Simulation summary

[DFT-r2SCAN] Zr2Fe2Al (space group Immm), +3% uniaxial strain along [100] (remark: without LO-TO splitting): top optical phonon = 319 cm⁻¹
[DFT-PBEsol] CdO (space group P6_3mc) (remark: without LO-TO splitting): top optical phonon = 451 cm⁻¹ [experiment: CdO (rocksalt, Fm-3m): highest zone-centre phonon = 262 cm⁻¹ (infrared measurements)]
[DFT-r2SCAN] ZrNiCu (space group I4mm) (remark: without LO-TO splitting): top optical phonon = 239 cm⁻¹
[r2SCAN+D3(BJ)] H3BOF4 (space group P-1), at 6 GPa (remark: without LO-TO splitting): top optical phonon = 3305 cm⁻¹
[DFT-PBEsol] ordered Mg0.6Zn0.4Te (space group I-4m2), on the lattice of Cd3Zn2Te5 (remark: without LO-TO splitting): top optical phonon = 289 cm⁻¹
[DFT-HSE06] Zr2Cr3Ir (space group R-3m), on the lattice of Zr2V3Ir (remark: without LO-TO splitting): top optical phonon = 287 cm⁻¹
[rVV10] Ba3Bi2Se6 (space group R-3m), on the lattice of Sr3Bi2Se6 (remark: without LO-TO splitting): top optical phonon = 189 cm⁻¹
[DFT-HSE06] TiPdAu (space group I4mm), -1.5% biaxial strain in the (110) plane, other dimensions held (remark: without LO-TO splitting): top optical phonon = 233 cm⁻¹
[PET-OMAD-S (machine-learned potential)] AlPO4 (space group F-43m), on the lattice of AlVO4 (remark: without LO-TO splitting): top optical phonon = 940 cm⁻¹
[rigid-ion Morse (force field)] Ruddlesden-Popper Sr2TiO4 (space group I4/mmm) (remark: without LO-TO splitting): top optical phonon = 691 cm⁻¹ [experiment: highest zone-centre phonon = 578 cm⁻¹ (powder, Raman)]
[DFT-PBEsol] Sn2Si3C3 (space group Pm), on the lattice of Ge2Si3C3 (remark: without LO-TO splitting): top optical phonon = 1042 cm⁻¹
[DFT-PBEsol] Na2SrSnCl6 (space group R3) (remark: without LO-TO splitting): top optical phonon = 222 cm⁻¹
[DFT-r2SCAN] rock-salt ScP (space group Fm-3m) (remark: without LO-TO splitting): top optical phonon = 301 cm⁻¹
[DFT (LDA)] L12 HfPt3 (remark: without LO-TO splitting): top optical phonon = 171 cm⁻¹
[DFT (LDA)] α-PbO, +1.5% biaxial strain in the (110) plane (remark: without LO-TO splitting): top optical phonon = 423 cm⁻¹
[DFT-r2SCAN] CsLiSnBr4Cl2 (space group C2), -1% biaxial strain in the (001) plane (remark: without LO-TO splitting): top optical phonon = 297 cm⁻¹
[CHGNet 0.3.0+D3(BJ) (machine-learned potential)] gamma-nitrogen (N) (remark: without LO-TO splitting): top optical phonon = 2352 cm⁻¹ [experiment: N2 (Pa-3): highest zone-centre phonon = 2328 cm⁻¹ (Raman)]
[DFT-PBEsol] MgP2 (space group Pna2_1) (remark: without LO-TO splitting): top optical phonon = 463 cm⁻¹
[DFT-HSE06] KAgSe (space group P4/nmm), +1.8% shear strain between [001] and [110] (remark: without LO-TO splitting): top optical phonon = 142 cm⁻¹
[DFT-PBEsol] Ba2BeN2 (space group I4/mmm), -1.5% uniaxial strain along [100] (remark: without LO-TO splitting): top optical phonon = 1183 cm⁻¹
[DFT-PBEsol] Ta3TiCN3 (space group Pm) (remark: without LO-TO splitting): top optical phonon = 698 cm⁻¹
[DFT-r2SCAN] Al6P5As (space group P3m1), at 0.5 GPa (remark: without LO-TO splitting): top optical phonon = 487 cm⁻¹
[DFT-PBEsol] Ga3B4P7 (space group I-4m2), at 6 GPa (remark: without LO-TO splitting): top optical phonon = 742 cm⁻¹
[DFT-PBEsol] ordered BeSnP1.5Sb0.5 (space group C2) (remark: without LO-TO splitting): top optical phonon = 578 cm⁻¹